According to PBE+U, Gd<sub>2</sub>Fe<sub>14</sub>Al<sub>3</sub> (space group No. 166) has a heat of formation of -0.1 eV/atom.
According to revTPSS, NbWMoSi<sub>6</sub> (space group No. 42) (remark: doubtful: it includes the strain energy of another functional's geometry) has a heat of formation of -0.6 eV/atom.
At the GGA-PBEsol level, KCuAs (space group No. 194) shows a heat of formation of -0.2 eV/atom.
According to RPBE, LuGa<sub>3</sub>O<sub>6</sub> (space group No. 8) (remark: doubtful: it includes the strain energy of another functional's geometry) has a heat of formation of -2.0 eV/atom.
According to GGA-PBEsol, cubic perovskite potassium niobate (remark: doubtful: it includes the strain energy of another functional's geometry) has a heat of formation of -2.6 eV/atom. Experimentally, KNbO3 (orthorhombic perovskite, Amm2) has a formation enthalpy of -1336 kJ/mol, or -2.769 eV/atom (powder, 298 K, oxide melt solution calorimetry with thermochemical cycle).
At the DFT-LDA level, Rb<sub>2</sub>InAlSe<sub>4</sub> (space group No. 121) shows a heat of formation of -1.0 eV/atom.
According to PBE+U, Gd<sub>3</sub>Ni<sub>6</sub>Al<sub>2</sub> (space group No. 229) has a heat of formation of -0.5 eV/atom.
According to GGA-PBEsol, Sr<sub>2</sub>PbNbO<sub>6</sub> (space group No. 99) (remark: doubtful: it includes the strain energy of another functional's geometry) has a heat of formation of -2.4 eV/atom.
According to optB88-vdW, In<sub>3</sub>AsSb<sub>2</sub> (space group No. 119) (remark: doubtful: it includes the strain energy of another functional's geometry) has a heat of formation of -0.1 eV/atom.
According to PBE+U, Bi4FeAl7O18 (space group P2) has a heat of formation of -2.7 eV/atom.
At the GGA-PBEsol level, Mn<sub>2</sub>Ni<sub>4</sub>TlGa (space group No. 166) shows a heat of formation of -0.1 eV/atom.
At the PBE+D3(BJ) level, WSSe (space group No. 164) (0% unlike-species pairs, P-3m1 ordering) shows a heat of formation of -0.7 eV/atom.